Ni (Fm-3m) by OFR2 => density of electronic states g(E) within roughly 0.4 eV on either side of the Fermi level 1.363 states/eV per atom, spin polarization around the Fermi energy -71.14 %, largest atomic spin magnetic moment 0.673 μB; vs expt.: ordered moment 0.6 μB (for Ni, reduced to saturation at 0 K)
Pt7Cu4 (P-1), neutral Cu vacancy (site 1 of 2), 33-atom cell, Cu-rich by GGA-PBEsol => formation enthalpy 1.4 eV
InGa4As5 (indium gallium arsenide) (I-4m2, tetragonal), (100)-oriented surface, 4.1 Å film by r2SCAN+rVV10 => calculated energy band gap 1.6 eV; vs expt.: Ga0.8In0.2As (alloy, F-43m): band gap 1.13 eV (film, 300 K, direct, epitaxial single crystal on (100) GaAs, n = 1e17 to 1e18 cm-3, electroreflectance)
Al2Ge2O7 (Fd-3m, cubic) by RS-DDH => calculated energy band gap 5.3 eV
CsLuTe2 (cesium lutetium telluride) (R-3m, rhombohedral), neutral Cs monovacancy (VCs), 28-atom cell, from the pure elements by optB88-vdW (remark: doubtful: it includes the strain energy of another functional's geometry) => formation enthalpy 2.4 eV
Ba3ZrCr2O9 (barium zirconium chromium oxide) (P-3m1, trigonal), neutral O monovacancy (VO) (next to 2 Cr), 30-atom cell by HSE => density of electronic states g(E) within roughly 0.4 eV on either side of the Fermi level 0.080 states/eV per atom, spin polarization around the Fermi energy 100 %, net spin magnetic moment per cell 10 μB, largest atomic spin magnetic moment 2.235 μB
Ba2CoNiGa4 intermetallic (P-1, triclinic) by PET-OMat-S (machine-learned potential) => G_VRH 22.40 GPa, Hill-averaged Young's modulus 58.48 GPa, Γ-point frequency of the computational cell's topmost phonon branch 221.4 1/cm, ΔH_mix relative to BaNiGa2 (Cmcm) and BaCoGa2 (Cmcm) -1.302 meV per atom, Poisson's ratio (Hill) 0.305, longitudinal wave velocity of the polycrystalline aggregate 3.593 km/s
RuGa2Al6 intermetallic (P31m, trigonal), neutral Al-on-Ga antisite (AlGa), 27-atom cell, from the pure elements by AM05 (remark: doubtful: it includes the strain energy of another functional's geometry) => formation enthalpy 0.3 eV